Calculated properties

In the lab, VSi2 (P6422) shows a transverse speed of sound of 5.535 km/s (ultrasonic) and a Debye temperature of 560 K (calorimetric).
Task: estimate the PBE result for hexagonal vanadium disilicide.
Answer: shear sound speed (polycrystalline) 5.654 km s⁻¹ and Θ_D (elastic) 792.5 K

Measurements on AlN (wurtzite, P63mc) find a formation enthalpy of -318.4 kJ/mol (300 K).
Task: estimate the PBEsol result for rock salt aluminium nitride.
Answer: E_f -1.42 eV/atom

Task: estimate the LDA result for Mo3NbS4Se4 in #156.
Answer: DOS within ~0.4 eV of E_F 0.215 states/eV per atom

Q: What does WC give for AgCaZn in #12 (biaxial ε_∥ = -0.75%, (001) plane)?
A: The volume per atom is 21.0 Å^3/atom.

Task: estimate the r²SCAN result for TiWO5 in Amm2.
Answer: volume per atom 12.9 Å^3/atom

Q: What does LDA give for Mo4SeTe7 in #156?
A: The lowest Γ-point phonon frequency excluding acoustic modes (imaginary reported as negative) is 17.56 1/cm.

Task: estimate the LDA result for BrHg2I in #107 (biaxial ε_∥ = +3%, (110) plane).
Answer: calculated energy band gap 1.41 eV

In experiments on unstrained TiO2 (phase not stated), the band gap is 3.0 eV (bulk).
Task: estimate the PBE result for titanium(IV) oxide in #137 (lattice parameters set to HfO2 values).
Answer: calculated energy band gap 1.76 eV